DFT results

We ran MACE-MPA-0 (machine-learned potential) on NaLiTaNbO6 in R3 and found that its volume is 11.8 Å³/atom.

When HfZr₂TiO₈ in C222, orthorhombic (-2% biaxial strain in the (001) plane) is calculated with DFT (PBEsol), the energy relative to the unstrained cell is 6.333 meV/atom and the mean in-plane stress, positive in tension is -3.716 GPa.

When ε-FeSi in P213 (+2.4% uniaxial strain along [001]) is calculated with revPBE, the volume is 11.3 Å³/atom.

When chromium disilicide (CrSi₂) in I4/mmm, tetragonal is calculated with MACE-MPA-0 (machine-learned potential), the volume is 11.8 Å³/atom. Experiment gives CrSi2 (P6422) a volume of 12.02 Å³/atom (diffraction).

When HfZrTa₂S₈ in P422, tetragonal is calculated with DFT (PBE) (remark: doubtful: the average over energy may be far from the value at the Fermi level itself, and can even change the other way), the density of states within about 0.4 eV of the Fermi level is 0.559 states/eV per atom.

When CaIn₂Si₂ in P4mm, tetragonal is calculated with DFT (PBEsol) (remark: without LO-TO splitting), the highest zone-center phonon frequency is 327 cm-1.

When TaSi3C4 in P3m1 is calculated with PET-OMAD-S (machine-learned potential) (remark: without LO-TO splitting), the highest zone-center phonon frequency is 872 cm-1.

We ran revPBE on InLi₇O₄ in C2/m, monoclinic and found that its hole mass (harmonic mean over directions) is 3.147 m_e.

When t-zirconium(IV) oxide is calculated with DFT-LDA, the volume is 10.8 Å³/atom. Experimentally, it has a volume of 11.13 Å³/atom (diffraction).

We ran DFT (PBE) on CdMnTe₂ in P3m1, trigonal (remark: not the ground state) and found that its density is 5.191 g/cm³, its mean distance to the nearest neighbour is 2.767 Å, its lattice constant a is 4.581 Å, its lattice constant c is 7.439 Å and its mean distance from the Mn site to its 4 nearest neighbours is 2.757 Å.

We ran DFT (PBEsol) on rutile (titanium(IV) oxide) (+1.5% shear strain between [100] and [001]) (remark: doubtful) and found that its mean electron effective mass is 0.82 m_e. Measurements on unstrained TiO2 (anatase, I41/amd) find an electron mass of 1 m_e (single crystal).

When wurtzite GaSb in P63mc (-1.5% uniaxial strain along [0001]) is calculated with MACE-MPA-0+D3(BJ) (machine-learned potential), the volume is 28.4 Å³/atom.

We ran r2SCAN meta-GGA on ordered InP₀.₅As₀.₅ in Pmn2₁, orthorhombic and found that its lattice constant a is 4.239 Å, its lattice constant b is 7.342 Å, its lattice constant c is 6.958 Å, its density is 5.145 g/cm³, its mean distance to the nearest neighbour is 2.579 Å and its shortest distance from In to its first shell of neighbours is 2.558 Å.

We ran DFT (PBE) on ReMoO₆ in P4/mmm, tetragonal (on the lattice of CrMoO6) and found that its mean distance to the nearest neighbour is 1.847 Å and its mean distance from the Re site to its 6 nearest neighbours is 1.846 Å.

When Sr₄SbNbS₈ in C2/m, monoclinic is calculated with PET-OMat-S (machine-learned potential), the bulk modulus is 49 GPa.

We ran DFT (PBE) on Mn₂FeNi in P4/mmm, tetragonal (-1.5% uniaxial strain along [110]) and found that its mean transverse strain is 0.439 %.

When Cu₂GaAlTe₄ in I4̄, tetragonal (-1.2% uniaxial strain along [100]) is calculated with PBE+D3(BJ), the mean electron effective mass is 0.05 m_e.

When ordered Mg₀.₇₅Zn₀.₂₅O in P4/mmm, tetragonal (-1.2% uniaxial strain along [001]) is calculated with vdW-DF-cx, the energy relative to the unstrained cell is 1.035 meV/atom and the uniaxial stress, positive in tension is -2.929 GPa.

When wurtzite Si₀.₅Ge₀.₅ in P6₃mc, hexagonal is calculated with DFT (PBE), the calculated band gap is 0.45 eV. In the lab, Si0.5Ge0.5 (alloy, amorphous) shows an optical gap of 1.43 eV (film, hydrogenated a-Si,Ge:H, about 50 at.% Ge, magnetron sputtered, Tauc plot).

We ran RPBE on CsCl-type ruthenium monosilicide (+1% biaxial strain in the (001) plane) and found that its volume is 13.0 Å³/atom.

We ran LAK on YScIn₂N₄ in Pm, monoclinic and found that its mean electron effective mass is 0.31 m_e.

When TiSi in Cmmm (+3% biaxial strain in the (010) plane) is calculated with DFT (PBEsol) (remark: without LO-TO splitting), the highest zone-center phonon frequency is 339 cm-1.

When Re₂WMoTe₈ in Pm, monoclinic (at 1.5 GPa) is calculated with PBE+D3(BJ), the longest distance from Te to its first shell of neighbours is 2.804 Å and the change in volume is -3.141 %.

We ran DFT (PBEsol) on delta-niobium(III) nitride and found that its mean Fermi velocity is 9.002 10⁵ m/s, its shear modulus (Hill average) is 136.9 GPa, its Young's modulus (Hill average) is 361.7 GPa, its elastic constant C12 is 146.4 GPa, its elastic constant C44 is 79.75 GPa and its transverse speed of sound in a polycrystal is 4.022 km/s. In the lab, it shows a shear modulus of 165 GPa (Voigt average of elastic constants measured by neutron scattering), a Young's modulus of 400 GPa (sound velocity), a C12 of 134 GPa (295 K, neutron scattering) and a C44 of 117 GPa (295 K, neutron scattering). In the lab, NbN (hexagonal epsilon-NbN, P63/mmc) shows a transverse speed of sound of 4.91 km/s (ceramic, 300 K, ultrasonic interferometry).